With SevenNet-l3i5 (machine-learned potential), we obtain for Zr₃PO [No. 148] (R3̄-ordered, unlike-pair fraction 62%) a cell volume per atom of 18 Å^3/atom.
With HSE06, we obtain for VWB₄ [No. 47] ([100] axis strained uniaxially by +1%) a cell volume per atom of 8 Å^3/atom.
Calculations on MgScAl₆ [No. 123] (ε_biax = +0.5% in the (001) plane) with rev-vdW-DF2 yield a cell volume per atom of 18 Å^3/atom.
Calculations on Sr₂Sn₃O₈ [No. 12] with rigid-ion Morse (force field) yield a cell volume per atom of 15 Å^3/atom.
With PBEsol, we obtain for Ba₂CaScTi₂O₉ [No. 164] a cell volume per atom of 13 Å^3/atom.
With MACE-MPA-0 (machine-learned potential), we obtain for D03 Ni₃Sn (at 4 GPa) a cell volume per atom of 13 Å^3/atom. When Ni3Sn (Fm-3m) at ambient pressure is measured, the volume is 13.37 Å³/atom (diffraction).
With r2SCAN+rVV10, we obtain for Sc5Ge3 [P63/mcm] (+1.6% uniaxial strain along [1-100]) a cell volume per atom of 20 Å^3/atom.
Calculations on Zr₂FeN [No. 194] with TM yield a cell volume per atom of 15 Å^3/atom.
Calculations on ordered In₀.₇₅Ga₀.₁₂₅Al₀.₁₂₅N [No. 156] (ε_biax = +2.4% in the (0001) plane) with GFN1-xTB (tight binding) yield a cell volume per atom of 16 Å^3/atom.
Calculations on skippenite (Bi₂Se₂Te) ([0001] axis strained uniaxially by +2.4%) with PET-MAD-S 1.6+D3(BJ) (machine-learned potential) yield a cell volume per atom of 31 Å^3/atom. In the lab, unstrained Bi2Se2Te (R-3m) shows a volume of 29.43 Å³/atom (diffraction).
With rVV10, we obtain for C₆H₈As₂ [No. 14] a cell volume per atom of 11 Å^3/atom.
With PBEsol, we obtain for Ti5Te4 [I4/m] (-0.8% biaxial strain in the (100) plane) a cell volume per atom of 20 Å^3/atom. As measured, unstrained Ti5Te4 (I4/m) has a volume of 21.65 Å³/atom (diffraction).
Calculations on ordered Sn₀.₅Si₃.₅C [No. 44] with PET-OMat-S (machine-learned potential) yield a cell volume per atom of 16 Å^3/atom.
With r2SCAN+rVV10, we obtain for PtRe₂Se₂Te₄ [No. 187] a cell volume per atom of 25 Å^3/atom.
Calculations on SrFe2Se4 [I4/m] (+0.8% biaxial strain in the (001) plane) with PBEsol yield a cell volume per atom of 21 Å^3/atom.
Calculations on ZnSe [Fm-3m] (at 2 GPa) with PET-MAD-S 1.6 (machine-learned potential) yield a cell volume per atom of 18 Å^3/atom. In experiments on ZnSe (F-43m) at ambient pressure, the volume is 22.55 Å³/atom (diffraction).
With PBEsol, we obtain for CrPd₂ [No. 11] (ε_biax = +1.2% in the (001) plane) a cell volume per atom of 14 Å^3/atom.
With HSE06, we obtain for VCo₃ [No. 194] (ε_biax = -3% in the (101̄0) plane) a cell volume per atom of 10 Å^3/atom. When unstrained VCo3 (P6/mmm) is measured, the volume is 11.21 Å³/atom (diffraction).
Calculations on Fe₄CoNi₃ [No. 99] (ε_biax = +1% in the (100) plane) with MACE-MPA-0 (machine-learned potential) yield a cell volume per atom of 12 Å^3/atom.
With HSE06, we obtain for ordered ScTe₀.₅Se₀.₅ [No. 123] a cell volume per atom of 23 Å^3/atom.
Calculations on LaAlF6 [Fm-3m] (+2% uniaxial strain along [110]) with rSCAN yield a cell volume per atom of 18 Å^3/atom.
With WC, we obtain for NaNbO3 [Pm-3m] a cell volume per atom of 12 Å^3/atom. In experiments on it, the volume is 12.24 Å³/atom (diffraction).
With PBEsol, we obtain for ZnY₂Pd₃ [No. 123] (ε_biax = +1% in the (001) plane) a cell volume per atom of 19 Å^3/atom.
With HSE06, we obtain for Cu₂NiSn [No. 123] ([110] axis strained uniaxially by -1.5%) a cell volume per atom of 14 Å^3/atom. In the lab, unstrained Cu2NiSn (Fm-3m) shows a volume of 13.26 Å³/atom (diffraction).
With PBEsol, we obtain for Co₉ZnGa₂ [No. 123] a cell volume per atom of 11 Å^3/atom.
With r2SCAN, we obtain for Ca3ZnO [Pm-3m] a cell volume per atom of 22 Å^3/atom.
Calculations on chalcopyrite magnesium germanium diphosphide with PET-MAD-S 1.6 (machine-learned potential) yield a cell volume per atom of 22 Å^3/atom.
Calculations on HfAu4Cd [C2/m] with r2SCAN yield a cell volume per atom of 19 Å^3/atom.
With CHGNet 0.3.0 (machine-learned potential), we obtain for ordered MgSe₀.₁₂₅Te₀.₈₇₅ [No. 25] ([010] axis strained uniaxially by +4.5%) a cell volume per atom of 34 Å^3/atom.
With PET-OMat-S (machine-learned potential), we obtain for TiWMoCo₅ [No. 38] a cell volume per atom of 12 Å^3/atom.
Calculations on monoclinic InSe [C2/m] with r2SCAN+D3(BJ) yield a cell volume per atom of 27 Å^3/atom.
Calculations on BaCa2NP [P4/mmm] with HSE06 yield a cell volume per atom of 25 Å^3/atom.